Calculated properties

Within GW (G0W0 from r2SCAN), Bi2DyO4Cl in P4/mmm (remark: 4f levels left out) is found to have a theoretical electronic band gap of 2.88 eV.
Within HSE, NbCa7Si4O17F in Pc is found to have a theoretical electronic band gap of 5.59 eV.
HfScCuSe4 in Imma was studied in HSE, where its theoretical electronic band gap equals 0.58 eV.
UCa3O6 in P21/c was studied in HSE, where its theoretical electronic band gap equals 4.07 eV.
Within HSE, Cu3NdBa2O6 in P4/mmm (remark: 4f levels left out) is found to have a theoretical electronic band gap of 2.22 eV.
TiSn(BO3)2 in R-3 was studied in HSE, where its theoretical electronic band gap equals 3.17 eV.
Within HSE, IrMgBaO6 in P312 is found to have a theoretical electronic band gap of 1.14 eV.
Within HSE, TaHoCa2O6 in P21/c (remark: 4f levels left out) is found to have a theoretical electronic band gap of 5.70 eV.
Within HSE, black ZnP2 is found to have a theoretical electronic band gap of 1.44 eV. In experiments on it, the band gap is 1.6 eV (beta, monoclinic, exciton optical spectroscopy).
Within r²SCAN, SrSc(BO3)2 in R-3 is found to have a theoretical electronic band gap of 0.00 eV.
Within r²SCAN, HgCrNpO6 in C2/c is found to have a theoretical electronic band gap of 0.18 eV.
Within r2SCAN+U, PuAgTlBr6 in P-31c is found to have a theoretical electronic band gap of 0.39 eV.
Within HSE, TlPt5As in P4/mmm is found to have a theoretical electronic band gap of 0.00 eV.
Within r²SCAN, SnNi5Mn2 in Pbam is found to have a theoretical electronic band gap of 0.00 eV.
TaTe2Cl2 in C2/m was studied in HSE, where its theoretical electronic band gap equals 0.56 eV.
Within HSE, InGeTe3 in R-3 is found to have a theoretical electronic band gap of 1.15 eV.
Within HSE, Np3CeRb3S8 in R-3m is found to have a theoretical electronic band gap of 0.00 eV.
CuCoZr2 in Fm-3m was studied in r²SCAN, where its theoretical electronic band gap equals 0.00 eV.
Fr2(NO2)(NO3) in Ima2 was studied in HSE, where its theoretical electronic band gap equals 4.24 eV.
Ba3Ta6Si4O26 in P-62m was studied in HSE, where its theoretical electronic band gap equals 4.65 eV.
Within HSE, SrMg5Br12 in C2/m is found to have a theoretical electronic band gap of 5.39 eV.
Within HSE, Rh4ZrMg2Ge in P4/mmm is found to have a theoretical electronic band gap of 0.00 eV.
Mn2TlRb3Br9 in P-3m1 was studied in HSE, where its theoretical electronic band gap equals 0.00 eV.
Within HSE, CoAg3F6 in P21/c is found to have a theoretical electronic band gap of 2.55 eV.
C15H11BrO in P-1 was studied in HSE, where its theoretical electronic band gap equals 2.99 eV.
Within HSE, Ag6TeS2 in C2/m is found to have a theoretical electronic band gap of 0.47 eV.
Within HSE, InZnPS in R3m is found to have a theoretical electronic band gap of 1.70 eV.
Within HSE, CoBiTeO6 in P-31c is found to have a theoretical electronic band gap of 3.22 eV.
Within HSE, MnY3Na3S8 in R-3m is found to have a theoretical electronic band gap of 1.30 eV.
Within HSE, IrCuBi2O6 in P21/c is found to have a theoretical electronic band gap of 0.62 eV.
Within r²SCAN, Pt2Pd6NiCa3 in R-3m is found to have a theoretical electronic band gap of 0.00 eV.
Within r2SCAN+rVV10, C9H13CuN4S4 in P-1 is found to have a theoretical electronic band gap of 0.82 eV.